First-principles data

formula & space group & system & experiment & functional & remark & result \\
\hline
Sn$_2$Rh$_2$U & I4/mmm & - & - & PBEsol & not the ground state & magnetic moment per atom 0.00 Bohr magnetons per atom \\
Ti3SSe3Te2 & P3m1 & on the lattice of Hf3SSe3Te2 & - & TM & doubtful: the average over energy may be far from the value at the Fermi level itself, and can even change the other way & DOS within ~0.2 eV of E$_F$ 0.462 states/eV per atom \\
BiMgCsCl$_6$ & P312 & at a pressure of 3 GPa & - & LDA & - & V/N 27.2 Å3/atom \\
antiperovskite SnBa$_3$O & Pm-3m & uniaxial strain ε = +1.5% along [001] & - & MACE-MPA-0 (machine-learned potential) & - & ΔE vs. the undeformed cell 1.372 meV/atom; stress along the uniaxial loading direction (positive for tension) 0.861 GPa \\
Ni$_7$V & Fm-3m & - & - & PBEsol & - & DOS within ~0.2 eV of E$_F$ 1.302 states/eV per atom; spin polarization P close to the Fermi level -33.12 %; G$_H$ 103.5 GPa; Hill-averaged Young's modulus 270.6 GPa; elastic stiffness coefficient c$_{11}$ 314.0 GPa; elastic stiffness coefficient c$_{12}$ 194.8 GPa \\
Ti4CoCu8Al3 & P4/mmm & at 16 GPa & - & r2SCAN & - & V/N 12.2 Å3/atom \\
AlSH & P-6m2 & - & - & WC & - & formation energy per atom -0.23 eV per atom \\
Fe2Pd5 & Immm & on the lattice of Fe2Co5 & - & PBEsol & - & average distance from each atom to its closest neighbor 2.430 Å; average distance from the Pd site to its 12 nearest neighbors 2.474 Å \\
Pt$_7$Ag & R-3m & at a pressure of 5 GPa & - & r2SCAN & - & ΔV/V -1.930 % \\
Ga$_2$Sc$_3$Na$_3$N$_6$ & P-6 & - & - & SevenNet-l3i5 (machine-learned potential) & - & formation energy per atom -0.58 eV per atom \\
C$_{16}$H$_{22}$Br$_6$F$_2$As$_2$Sn & P-1 & - & - & SevenNet-l3i5+D3(BJ) (machine-learned potential) & - & lowest optical-branch frequency at the BZ center (negative for an imaginary mode) 20.75 1/cm \\
GeS & P2$_1$/m & - & GeS (orthorhombic, Pnma): formation enthalpy = -69 kJ/mol & MACE-MPA-0 (machine-learned potential) & doubtful: it includes the strain energy of another functional's geometry & formation energy per atom -0.22 eV per atom \\
MnUBa$_2$S$_6$ & Fm-3m & uniaxial strain ε = +1.5% along [110] & - & TASK & doubtful: the run may have ended in a false, metastable or unconverged electronic or spin state & calculated band-gap energy 0.49 eV \\
Ti$_2$Hf$_2$C$_3$O & R-3m & at a pressure of 15 GPa & - & r2SCAN & - & elastic stiffness coefficient c$_{33}$ 495.7 GPa; elastic stiffness coefficient c$_{44}$ 193.4 GPa; ν$_H$ 0.236; v$_L$ (polycrystal) 7.460 km s⁻¹; transverse elastic wave velocity in the polycrystal 4.387 km s⁻¹; Debye temperature (elastic) 657.7 K \\
RhIrBa$_2$Sb$_2$F$_2$ & P-4m2 & - & - & PBEsol & - & formation energy per atom -1.80 eV per atom \\
Al$_5$RhNiCo$_2$Ru & Amm2 & - & - & r2SCAN & doubtful: the cells may be in different spin or electronic states, so their differences needn't come from the stated change & DOS within ~0.2 eV of E$_F$ 0.294 states/eV per atom \\
TiW2Mn & P4/nmm & +1.2% biaxial strain in the (001) plane & - & r2SCAN & - & out-of-plane strain normal to (001) -0.902 % \\
SnGe & Amm2 & -1.5% uniaxial strain along [100] & - & PBEsol & - & DOS within ~0.2 eV of E$_F$ 0.387 states/eV per atom; stress along the uniaxial loading direction (positive for tension) -1.604 GPa \\
PtSnSSe$_3$ & Pm & - & - & r2SCAN-L & - & calculated band-gap energy 0.62 eV \\
GaSc$_4$C$_2$Sb & P-6m2 & - & - & PET-OMat-S (machine-learned potential) & without LO-TO splitting & highest phonon wavenumber at q = 0 (without LO–TO splitting) 525 1/cm \\
V6TeSe & P3 & - & - & PBEsol & - & DOS within ~0.4 eV of E$_F$ 0.632 states/eV per atom; energy relative to the Pm-3 ordering -11.17 meV/atom \\
CSe$_2$ & Pa-3 & at a pressure of 0.5 GPa & - & evGW0@r2SCAN & - & calculated band-gap energy 5.02 eV \\
In$_2$Ni$_4$Au$_3$ & C2/m & - & - & PBEsol & - & V/N 14.6 Å3/atom \\
ordered In$_{0.5}$Ga$_{0.5}$As & P4/mmm & - & - & r2SCAN & - & V/N 21.2 Å3/atom \\
SnW$_3$ & Pm-3n & - & - & MACE-MPA-0 (machine-learned potential) & - & G$_H$ 106.3 GPa; Hill-averaged Young's modulus 288.3 GPa; elastic stiffness coefficient c$_{11}$ 552.1 GPa; elastic stiffness coefficient c$_{12}$ 224.8 GPa; elastic stiffness coefficient c$_{44}$ 79.09 GPa; ν$_H$ 0.356 \\
Ni3Sn-type InTi$_3$ & - & ε$_{biax}$ = -1% in the (0001) plane & - & PBEsol & - & V/N 17.2 Å3/atom \\
TiBaSe$_3$ & P3m1 & - & - & LAK & - & m$_e$* 1.07 m_0 \\
B$_3$N$_2$P & Fmm2 & at a pressure of 2 GPa & - & r2SCAN+D3(BJ) & - & calculated band-gap energy 0.22 eV \\
CHCl3 & P63 & at 8 GPa & - & HSE06+D3 & - & calculated band-gap energy 6.32 eV \\
γ-CuTi-type AgTi & - & uniaxial strain ε = +0.8% along [110] & unstrained AgTi (P4/mmm): volume = 17.17 Å³/atom (diffraction) & PBEsol & - & V/N 16.6 Å3/atom \\
Mo$_2$Sr$_2$NO$_5$ & P4/mmm & - & - & HSE06 & - & V/N 12.3 Å3/atom \\
BeLi$_2$SiTe$_4$ & P1 & - & - & BEEF-vdW & doubtful: it includes the strain energy of another functional's geometry & energy relative to the I-4 ordering 95.55 meV/atom \\